crystal; space group; system; functional; remark; result; experiment
MnPt4Ni3; I4/mmm; -; DFT (PBEsol); -; "unit-cell parameter a 3.800 angstrom; c-axis lattice parameter 14.43 angstrom; density 16.11 g/cm^3; mean NN distance 2.606 angstrom; average distance d_avg from Pt to the 12 nearest atoms 2.643 angstrom"; -
strontium copper phosphide (SrCuP); P-6m2; -; DFT (PBEsol); -; cell volume per atom 20.1 Å³/atom; -
K2BrCl; P4/mmm; 3 + 3 superlattice; DFT (r2SCAN); -; "average ε_∞ 2.347; directionally averaged long-wavelength refractive index 1.532; birefringence n_∥ − n_⊥ relative to the optic axis -0.002"; -
CaMgZn₂O₂S₂; P3m1; 1/1 SL; hybrid DFT (HSE06); -; ΔE_f -1.78 eV/atom; -
CaIrO3-type MgGeO₃; -; -; DD-PBE0; -; calculated bandgap energy 5.63 eV; MgGeO3 (Pbca): optical gap = 5.68 eV (polycrystal, 295 K, diffuse reflectance)
Zr-Ti-Nb-Cd compound ZrTiNb₄Cd₂; Pmmm; 2/2 SL; HISS; -; cell volume per atom 18.7 Å³/atom; -
GaAlSeS; -; sheet, two layers, parallel, Se over S; r²SCAN-L; doubtful; ionisation energy 5.08 eV; -
Fe-Co-Pt compound Fe₂CoPt; P-6m2; -; DFT (r2SCAN); -; cell volume per atom 13.0 Å³/atom; -
tetragonal LaSeF; -; -; SevenNet-l3i5 (machine-learned potential); -; cell volume per atom 20.8 Å³/atom; -
Nb2V2Pt; P2/c; 2 + 2 superlattice; OFR2; doubtful: it includes the strain energy of another functional's geometry; ΔE_f -0.20 eV/atom; -
C15 TaV₂; -; -; DFT (PBEsol); -; calculated bandgap energy 0.00 eV; band gap = 0 eV (C-15, a metal, no gap)
Sr₂MnZnO₂S₂; P3m1; -; N12-SX; -; "reflectivity R(λ = 589 nm) 12.95 %; real refractive index (589 nm) 2.124; optical constant k at λ = 589 nm 0.000; real refractive index (193 nm) 2.477; optical constant k at λ = 193 nm 0.787"; -